r2SCAN predicts that Fe2O3 (space group No. 167) (remark: doubtful: the cells may be in different spin or electronic states, so their differences needn't come from the stated change) has a DOS near EF (about ±0.4 eV) of 0.284 states/eV per atom. PET-OMAD-S (machine-learned potential) predicts that Ti4VGe3 (space group No. 140) has a Voigt–Reuss–Hill shear modulus of 69.00 GPa, an aggregate Young's modulus Y (VRH) of 177.9 GPa, a C11 of 268.4 GPa, a C12 of 102.8 GPa, a C13 of 68.77 GPa and a C33 of 251.8 GPa. PBEsol gives the (110) surface plane of Nb3W4Mo (space group No. 99) (4.5 Å film) a DOS near EF (about ±0.2 eV) of 1.308 states/eV per atom. r²SCAN+D3(BJ)+SOC predicts that silver replacing copper in CaCu2O3 (space group No. 59) (1 in 16) (remark: doubtful: it includes the strain energy of another functional's geometry) has a substitution energy E_sub of 1.0 eV. PBEsol predicts that a neutral nitrogen antisite on the carbon site (site 4 of 6) in Ti5Nb2C6N (space group No. 1) (28-atom cell, from the pure elements) has a formation enthalpy of -1.7 eV. PET-OMat-S (machine-learned potential) predicts that Zr5FeZn4 (space group No. 123) has a formation energy of -0.3 eV atom⁻¹. HSE06 gives the (100) surface of Y4BiTe3 (space group I4/mmm) (15.3 Å film) (remark: doubtful: it includes the strain energy of another functional's geometry) a surface energy σ of 0.4 J/m^2. r²SCAN+SOC predicts that zirconium replacing palladium in CsCl-type PdAl (1 in 16) has a DOS near EF (about ±0.4 eV) of 0.399 states/eV per atom. PBEsol gives the (010) surface of MgHg2Te3 (space group Cc) (13.7 Å film) a conduction band minimum below the vacuum level of 4.3 eV. r2SCAN predicts that the (10-11) surface plane of Fe3GaAl (space group No. 166) (12.5 Å film) has a net magnetic moment μ of 1.4 μ_B/atom. HSE06 gives Tl2ZnF4 (space group No. 139) a formation energy of -2.1 eV atom⁻¹. r2SCAN predicts that K2LiInAs2 (space group No. 64) has a cell volume per atom of 27 Å3/atom. Experimentally, it has a volume of 26.55 Å³/atom (diffraction). PBEsol gives the (010) surface of Cd4S3Se (space group C2/m) (7.7 Å film) a conduction band minimum below the vacuum level of 4.9 eV. HSE03 predicts that the (100) surface of TaMnPt2 (space group I4/mmm) (7.7 Å film) has a net magnetic moment μ of 0.9 μ_B/atom. LDA gives a (110) slab of MnCoPtGa (about 8 Å thick, with Ir for the outermost Co) an electron work function of 5.1 eV. PBEsol predicts that the (100) surface plane of YPtZnAl2 (space group No. 107) (12.2 Å film) has an electron work function of 4.3 eV. PBEsol+D3(BJ) predicts that Al8P5BiAs2 (space group No. 6) (remark: doubtful: it includes the strain energy of another functional's geometry) has a mixing enthalpy with respect to Pm Al8P5As3 and Pm Al8P5Bi3 of 8.343 meV atom⁻¹. r2SCAN predicts that La3Y2ScTe6 (space group No. 12) has an a of 19.47 Å, a unit-cell parameter b of 4.411 Å and a c-axis lattice parameter of 8.957 Å. PBEsol predicts that the (11-20) surface plane of RbMgIrCl6 (space group No. 149) (6.3 Å film) has a conduction band minimum below the vacuum level of 5.4 eV. mTASK gives Pd14ZnAs (space group No. 38) a DOS near EF (about ±0.4 eV) of 0.965 states/eV per atom. PBEsol predicts that lead replacing aluminum in ThNiAl (space group No. 157) (1 in 9) has a DOS near EF (about ±0.4 eV) of 0.616 states/eV per atom. r2SCAN predicts that the (010) surface plane of TaPt5 (space group No. 65) (11.8 Å film) has a surface energy σ of 1.7 J/m^2. LDA predicts that the (110) surface plane of Nb2IrPd (space group No. 123) (7.9 Å film) (remark: doubtful: it includes the strain energy of another functional's geometry) has a surface energy σ of 2.9 J/m^2. rMS-RPBEl gives a neutral scandium antisite on the indium site in ScPd5In2 (space group No. 139) (32-atom cell, from the pure elements) (remark: doubtful: it includes the strain energy of another functional's geometry) a formation enthalpy of -1.2 eV. HSE06 predicts that the (010) surface plane of K2BeO2 (space group No. 14) (5.7 Å film) has a conduction band minimum below the vacuum level of 0.6 eV. r2SCAN predicts that a neutral palladium-site vacancy (site 1 of 5) in ZrPd14In (space group No. 123) (32-atom cell) has a mean radial displacement of the defect's first coordination shell (positive outward) of -0.030 Å and a largest atomic shift in the host crystal of 0.037 Å. r²SCAN+D3(BJ) predicts that P substituting for Te in V2Te (space group P4/nmm) (1 in 8) has a DOS near EF (about ±0.4 eV) of 0.776 states/eV per atom. TASK gives the (11-20) surface plane of KIrSe2 (space group No. 166) (5.8 Å film) an electron work function of 3.1 eV. HSE06 gives C14 TiCr2 (space group No. 194) (remark: doubtful: it includes the strain energy of another functional's geometry) a formation energy of 0.6 eV atom⁻¹. HSE06 predicts that lead replacing vanadium in K2H2VOF5 (space group No. 15) (1 in 4) has a calculated occupied-unoccupied gap of 1.621 eV, a net spin magnetization integrated over the cell of 5 μB and a largest local spin magnetic moment μ_spin of 1.637 μB. r2SCAN gives a neutral cadmium interstitial in Cd2HgTe3 (space group No. 5) (24-atom cell) a largest atomic shift in the host crystal of 1.777 Å. SevenNet-0 (machine-learned potential) predicts that a neutral oxygen-site vacancy (next to 1 Sn) in Ba4SrSn3O12 (space group No. 229) (40-atom cell, from the pure elements) has a formation enthalpy of -0.3 eV.